Calculated properties

Q: What does r2SCAN+rVV10 give for the (10-13) surface of Nd2Ag2InSn [P3m1]?
A: The surface energy σ is 1.20 J/m².

Task: estimate the HSE06 result for LiNiNbO<sub>4</sub> [P4<sub>1</sub>22, tetragonal].
Answer: maximum local magnetic moment 1.69 Bohr magnetons, μ<sub>0M</sub> 0.00 T and ferromagnetic stabilization energy relative to the lowest competing magnetic order -2 meV per magnetic atom

Q: What does r²SCAN give for the (110) surface of BaAgTe2 [P4/nmm]?
A: The surface energy σ is 0.35 J/m².

Task: estimate the r2SCAN+rVV10 result for the (001) surface of Li2TaO3 [Immm].
Answer: E<sub>vac</sub> − E<sub>F</sub> 2.35 eV

Task: estimate the r²SCAN result for Fe<sub>3</sub>Ni<sub>20</sub>B<sub>6</sub> [Fm-3m, cubic].
Answer: G-modulus 98 GPa and Young's modulus (Y) 259 GPa

Q: What does HSE06 give for MgInF5 [C2/c]?
A: The calculated minimum direct band gap is 6.93 eV.

Task: estimate the HSE06 result for CdZn<sub>3</sub>Te<sub>4</sub> [P-43m, cubic].
Answer: calculated band-gap energy 2.04 eV

Task: estimate the r²SCAN result for MgGa<sub>2</sub>SiN<sub>4</sub>(010) [Pmn2<sub>1</sub>, orthorhombic].
Answer: surface energy σ 1.88 J/m²

Q: What does band alignment (HSE06, as a correction to r2SCAN+rVV10) give for ZnAlSbTe(11-20) [R3m, rhombohedral]?
A: The height of the HSE06 conduction band edge above the water reduction level at pH 7 is 0.89 eV, the depth of the valence band edge below the water oxidation level at pH 7 with the HSE06 hybrid functional is 0.04 eV and the minimum HSE06 band-edge margin of the lowest-energy surface for straddling the water redox potentials at neutral pH is 0.04 eV.

Task: estimate the RPBE result for the (131) surface of CoIr5 [Cmmm].
Answer: adsorption energy of atomic hydrogen at the GGA-RPBE level -0.39 eV, adsorption energy of atomic sulfur at the GGA-RPBE level -1.997 eV and RPBE adsorption energy of H relative to that of S 1.61 eV

Task: estimate the r²SCAN result for Zr<sub>3</sub>SnO<sub>8</sub> [P-43m, cubic].
Answer: STH level depth 1.83 eV and E<sub>ST</sub>(h⁺) 0.698 eV

Task: estimate the r²SCAN result for a dilute Mo impurity in Pd<sub>2</sub>B [Pnnm, orthorhombic].
Answer: heat of solution of molybdenum on the palladium sublattice 1.16 eV, Pd-site substitutional solution enthalpy of Mo at solute saturation 2.02 eV, volume change per Mo atom substituting for Pd 1.3 Å³ and Mo–vacancy binding energy for Mo on the Pd site 0.01 eV

Task: estimate the r²SCAN result for Ni<sub>3</sub>Pt<sub>4</sub>(107) [I4/mmm, tetragonal].
Answer: surface energy σ 1.76 J/m²

Task: estimate the r²SCAN result for Ag8Mg3Ga4NbF28 [P1].
Answer: formation energy -2.50 eV/atom

Task: estimate the r2SCAN+rVV10 result for NaInSe<sub>2</sub>(10-11) [R-3m, rhombohedral].
Answer: surface energy σ 0.53 J/m²

Q: What does r²SCAN give for cubic perovskite YRh<sub>3</sub>B?
A: The bulk modulus B is 193 GPa.

Q: What does r²SCAN give for ScHf<sub>3</sub>N<sub>4</sub> [Cmmm, orthorhombic]?
A: The formation energy is -2.01 eV/atom.

Q: What does r2SCAN+rVV10 give for Hf3C2O [C2/m]?
A: The G-modulus is 165 GPa and the Young's modulus (Y) is 401 GPa.

Task: estimate the r2SCAN+rVV10 result for a neutral Se-site vacancy (V<sub>Se</sub>) in HgCd<sub>3</sub>Se<sub>4</sub> [P-43m, cubic] (Se-rich).
Answer: defect formation enthalpy ΔH<sub>f</sub> 2.29 eV

Task: estimate the r²SCAN result for Mn<sub>3</sub>Co<sub>4</sub>Ga(100) [I4/mmm, tetragonal].
Answer: E<sub>vac</sub> − E<sub>F</sub> 4.50 eV

Q: What does r²SCAN give for MnRuP [P-62m, hexagonal]?
A: The bulk modulus B is 195 GPa.
As measured, it has a bulk modulus of 158 GPa (hexagonal Fe2P-type, powder, 300 K, high-pressure synchrotron XRD).

Q: What does r2SCANh give for Ga<sub>16</sub>Ge<sub>7</sub>SiS<sub>8</sub> [I-4, tetragonal]?
A: The net magnetic moment μ is 0.00 μ_B/atom.

Q: What does the study of a defect (r2SCAN, against HSE06's band edges) give for Ca on Al's site in AlN [Fm-3m]?
A: The defect formation energy at mid-gap under the most favorable growth conditions is 2.07 eV.

Q: What does r2SCAN, calibrated give for half-Heusler MgNiSb (element: Sb)?
A: The ¹²¹Sb Mössbauer isomer shift is 1.85 mm/s.